Computed values

crystal & space group & functional & volume [Å³/atom] & experiment \\
\hline
orthorhombic Mo1 Pt2 V1 & Cmmm & r²SCAN & 14.8 & - \\
orthorhombic Ag3 Nb1 S4 & Pmn21 & r²SCAN & 23.4 & - \\
triclinic S42 Sr17 Ta10 & P1 & r2SCAN+rVV10 & 25.7 & - \\
βII-Li2CoSiO4 & - & r2SCAN+U & 10.1 & - \\
monoclinic Ga2 I4 K1 Tl1 & P2/m & r2SCAN+rVV10 & 38.5 & - \\
monoclinic Ca2 N4 Nb1 Ti1 & P2/m & r²SCAN & 11.8 & - \\
tetragonal Au1 N1 Sc2 Zr1 & P4/mmm & r²SCAN & 17.0 & - \\
orthorhombic Ba1 Cu4 Ge2 & Cmmm & r²SCAN & 18.5 & - \\
MnRuAl12 & Amm2 & r²SCAN & 15.3 & - \\
rhombohedral Cl1 Cs4 P1 & R-3m & r2SCAN+rVV10 & 47.3 & - \\
orthorhombic Ge3 Li2 Tm3 & Cmcm & r²SCAN & 20.0 & - \\
orthorhombic O1 Pt1 Y3 & Cmcm & r²SCAN & 20.7 & - \\
La2Co3 & Immm & r²SCAN & 19.9 & La2Co3 (Cmce): volume 19.59 Å³/atom (diffraction) \\
orthorhombic Ca1 Pt1 Sn2 & Cmcm & r²SCAN & 23.1 & - \\
monoclinic Cu3 Te4 & C2/m & r²SCAN & 25.8 & - \\
monoclinic I8 In2 Sr1 & C2/m & r2SCAN+rVV10 & 45.1 & - \\